r²SCAN run on ZrTi3N4 (Cmmm), +2% uniaxial strain along [100] finished: length of lattice vector a = 6.277 Å, lattice parameter b = 12.21 Å, c = 4.333 Å, density = 5.820 g/cm³, nearest-neighbor distance averaged over all atoms = 2.143 Å, shortest bond length from Zr to its first coordination sphere = 2.167 Å
GGA-PBE run on NbMo (P4/mmm) (remark: doubtful: the cell is unstable against strain in DFT) finished: C11 = 395.7 GPa, C12 = 100.2 GPa, C13 = 131.9 GPa, C33 = 321.5 GPa, C44 = 30.94 GPa
DFT-LDA run on Nb6W (Fmmm), +2.4% strain applied along the [100] axis finished: D(E) averaged from about 0.2 eV below to about 0.2 eV above EF = 1.158 states/eV per atom
GGA-PBEsol run on NbP (I41md) finished: Hill shear modulus = 115.0 GPa, VRH-averaged elastic modulus E = 290.1 GPa, C11 = 347.2 GPa, C12 = 166.7 GPa, C13 = 134.3 GPa, C33 = 279.1 GPa [lab value: C11 350 GPa (tetragonal non-centrosymmetric, single crystal, 77 K, ultrasound pulse-echo), C33 270 GPa (tetragonal non-centrosymmetric, single crystal, 77 K, ultrasound pulse-echo)]
GGA-PBEsol run on BaCa (Pm-3m) (remark: without LO-TO splitting) finished: highest phonon wavenumber at q = 0 (without LO–TO splitting) = 128 cm⁻¹
DFT-LDA run on wurtzite AlSb, under biaxial strain of -1.5% in the (10-10) plane finished: energy difference ΔE with respect to the unstrained lattice = 4.797 meV/atom, average in-plane stress (σxx + σyy)/2 (tensile > 0) = -1.828 GPa
r²SCAN run on Ti2CaSrO6 (I-42m), -3.6% (001) biaxial strain, out-of-plane dimension fixed finished: static relative permittivity = 93.3 [lab value: unstrained Sr0.5Ca0.5TiO3 (alloy): static permittivity 236 (ceramic, at 1.2 GHz)]
GW (G0W0 from PBE) run on B3 AlAs finished: calculated direct band gap = 2.730 eV [lab value: smallest direct gap 3.0 eV (approximate)]
SevenNet-0 (machine-learned potential) run on SnHfSrPbO6 (P4/mmm) finished: E_f = -2.41 eV per atom
GGA-PBEsol run on Na3ScF6 (Fm-3m) finished: effective mass of electrons = 0.60 m_e
GGA-PBE run on Pd (Fm-3m) finished: D(E) averaged from about 0.2 eV below to about 0.2 eV above EF = 2.113 states/eV per atom, average vF = 2.925 10⁵ m/s
PBE0@PBE run on HfZnO3 (R3c) finished: calculated energy gap = 5.90 eV
PBE+D3 run on Al2BN3, 2D form, strained -1% along both in-plane axes finished: IP = 5.34 eV
GGA-PBE run on CdK2Se2O6 (R-3m), under biaxial strain of -1% in the (0001) plane finished: calculated direct band gap = 3.848 eV
PBE+D3 run on 2H-GaAs finished: atomic volume = 23.2 Å3/atom [lab value: GaAs (F-43m): volume 22.59 Å³/atom (diffraction)]
MACE-MPA-0 (machine-learned potential) run on ZrRuSr2O6 (I4/m) (remark: without LO-TO splitting) finished: highest phonon wavenumber at q = 0 (without LO–TO splitting) = 720 cm⁻¹
PBE+D3 run on Sb2Te3, sheet, +6% biaxial strain in its plane finished: IP = 5.33 eV
PET-OMAD-S+D3(BJ) (machine-learned potential) run on Mg2Cd2SeTe3 (Cm), +1.6% uniaxial strain along [001] finished: atomic volume = 31.0 Å3/atom
PET-OMat-S (machine-learned potential) run on Ga2MnGeO6 (P-6m2) finished: lowest zone-center optical phonon frequency (negative if imaginary) = 66.02 cm⁻¹
mBJ run on high-temperature LaBO3, -2% strain applied along the [001] axis finished: calculated energy gap = 4.33 eV
r²SCAN run on ordered Ag2Se0.5Te0.5 (Pc), pressurized to 1.5 GPa finished: length of lattice vector a = 7.806 Å, lattice parameter b = 4.382 Å, c = 8.891 Å, density = 8.301 g/cm³, nearest-neighbor distance averaged over all atoms = 2.752 Å, shortest bond length from Te to its first coordination sphere = 2.765 Å
MACE-MPA-0 (machine-learned potential) run on BiY4AsO4 (C2/m) finished: lowest zone-center optical phonon frequency (negative if imaginary) = 25.31 cm⁻¹
GGA-PBE run on W (Fm-3m) finished: density = 18.60 g/cm³, nearest-neighbor distance averaged over all atoms = 2.853 Å, length of lattice vector a = 4.034 Å, mean bond length between the W site and its 12 nearest neighbours = 2.853 Å [lab value: W (Im-3m): density 19.25 g/cm³ (near STP); W (γ (fcc, A1), Fm-3m): a = 4.13 Å (film, 298 K)]
GGA-PBEsol run on MoWS2Se2, 2D form, strained -0.8% along both in-plane axes finished: nearest-neighbor distance averaged over all atoms = 2.429 Å, thickness between the outermost atoms = 3.394 Å, shortest bond length from S to its first coordination sphere = 2.382 Å, longest S bond length in the first coordination shell = 2.395 Å